TbTe (space group Fm-3m); r2SCAN+rVV10; E<sub>f</sub> -1.57 eV atom⁻¹ [lab value: formation enthalpy -340 kJ/mol (powder, 298 K, EMF of concentration cells)]
Hf2NiPt (space group P21/m); DFT (r2SCAN); E<sub>f</sub> -0.86 eV atom⁻¹
Zr<sub>3</sub>TiSn (space group P2<sub>1</sub>/c, No. 14); DFT (r2SCAN); E<sub>f</sub> -0.27 eV atom⁻¹
diopside-type CaMgGe<sub>2</sub>O<sub>6</sub>; DFT (r2SCAN); E<sub>f</sub> -2.40 eV atom⁻¹
YNp5P6 (space group C2/m); DFT (r2SCAN); E<sub>f</sub> -1.61 eV atom⁻¹
Ti<sub>2</sub>Sn (space group Pnma, No. 62); DFT (r2SCAN); E<sub>f</sub> -0.38 eV atom⁻¹
Hf3ZrN4 (space group Pm-3m); DFT (r2SCAN); E<sub>f</sub> -1.89 eV atom⁻¹
BaNiF<sub>6</sub> (space group R-3m, No. 166); r2SCAN+U; E<sub>f</sub> -2.66 eV atom⁻¹
Pt<sub>15</sub>Zn<sub>4</sub>Sn (space group P4/mmm, No. 123); DFT (r2SCAN); E<sub>f</sub> -0.37 eV atom⁻¹
SrAu (space group Pnma, No. 62); DFT (r2SCAN); E<sub>f</sub> -0.82 eV atom⁻¹
TaNb2WTe8 (space group Imm2); r2SCAN+rVV10; E<sub>f</sub> -0.38 eV atom⁻¹
MgPdTe (space group C2); DFT (r2SCAN); E<sub>f</sub> -0.70 eV atom⁻¹
Nb<sub>6</sub>RuAl (space group Pm-3, No. 200); DFT (r2SCAN); E<sub>f</sub> -0.27 eV atom⁻¹
CaRu<sub>4</sub>Ge<sub>6</sub> (space group I-42m, No. 121); DFT (r2SCAN); E<sub>f</sub> -0.33 eV atom⁻¹
Sc2Pd3Al9 (space group C2/c); DFT (r2SCAN); E<sub>f</sub> -0.68 eV atom⁻¹
ZnInON (space group Pmc21); DFT (r2SCAN); E<sub>f</sub> -0.82 eV atom⁻¹